[DFT-HSE06] Al₃AsB₄N₆ (R3m, rhombohedral), +1.6% biaxial strain in the (0001) plane: calculated electronic band gap = 0.00 eV
[rev-vdW-DF2] O₅PdS₂ (C2/c, monoclinic), +2.4% biaxial strain in the (010) plane: lattice parameter a = 11.87 Å, b lattice parameter = 6.108 Å, lattice parameter c = 6.535 Å, crystallographic density Dx = 3.513 g/cc, mean NN distance = 1.604 Å, shortest bond length from S to its first coordination sphere = 1.517 Å
[MACE-MPA-0 (machine-learned potential)] FeGeNi₆ (P4/mmm, tetragonal), +0.8% uniaxial strain along [001]: average volume per atom = 11.3 Å3/atom
[DFT-PBEsol] PbCdSe2 (P4/mmm): enthalpy of formation = -0.45 eV per atom
[DFT-PBEsol] CoPd₅ (R32, rhombohedral), at 6 GPa: average volume per atom = 13.7 Å3/atom
[PET-OMat-S (machine-learned potential)] Ni₄Re (I4/m, tetragonal): enthalpy of formation = -0.05 eV per atom
[DFT-PBEsol] C₂Cd₂TaTi₃ (P3m1, trigonal): DOS near EF (about ±0.2 eV) = 0.622 states/eV per atom, arithmetic mean of the Voigt and Reuss shear moduli = 74.91 GPa, VRH Young's modulus = 190.1 GPa, C11 = 270.9 GPa, C12 = 65.28 GPa, C13 = 84.35 GPa
[DFT-PBEsol] AlGaIn₂P₄ (P3m1, trigonal): Debye temperature derived from elastic moduli = 355.1 K
[DFT-r2SCAN] SnTe, two-dimensional (2D) nanosheet: calculated electronic band gap = 0.86 eV
[rev-vdW-DF2] Pb₂SeTe (P4/nmm, tetragonal): calculated Eg^dir = 0.413 eV; vs measured: PbSe0.5Te0.5 (alloy, Fm-3m): band gap 0.3 eV (300 K, optical gap)
[PET-MAD-S 1.6 (machine-learned potential)] Rh₄ScZnZr₂ (R3̄m, rhombohedral), +3% biaxial strain in the (11-20) plane: strain energy per atom = 15.98 meV per atom, direction-averaged in-plane stress σip (positive for tension) = 4.835 GPa
[DFT-r2SCAN] InGaP2 (R3m), R3m order with 38% unlike pairs: crystallographic density Dx = 4.457 g/cc, mean NN distance = 2.416 Å, lattice parameter a = 4.013 Å, lattice parameter c = 79.00 Å